Computed values

Within DFT (PBE), HfZrTi2Si8 [Cm] (at 4 GPa) is found to have a lattice parameter a of 7.176 angstrom, a unit-cell parameter b of 7.190 angstrom, a c-axis lattice parameter of 7.220 angstrom, a mass density of 5.432 g/cm^3, an average nearest-neighbor distance ⟨dNN⟩ of 2.519 angstrom and a shortest center-to-vertex distance in the Zr coordination polyhedron of 2.661 angstrom.
GST-124 [No. 166] (+1.2% (0001) biaxial strain) was studied in DFT (PBEsol), where its lattice parameter a equals 4.296 angstrom, its c-axis lattice parameter equals 38.26 angstrom, its mass density equals 6.734 g/cm^3, its average nearest-neighbor distance ⟨dNN⟩ equals 2.991 angstrom, its shortest center-to-vertex distance in the Sb coordination polyhedron equals 3.027 angstrom and its longest center-to-vertex distance in the Sb coordination polyhedron equals 3.134 angstrom. Experimentally, unstrained GeSb2Te4 (21-layer polytype, R-3m) has a = 4.252, c = 41.13 Å (powder, X-ray diffraction). Experimentally, unstrained GeSb2Te4 (stable, layered, R-3m) has a density of 6.467 g/cm³ (calculated from lattice parameters).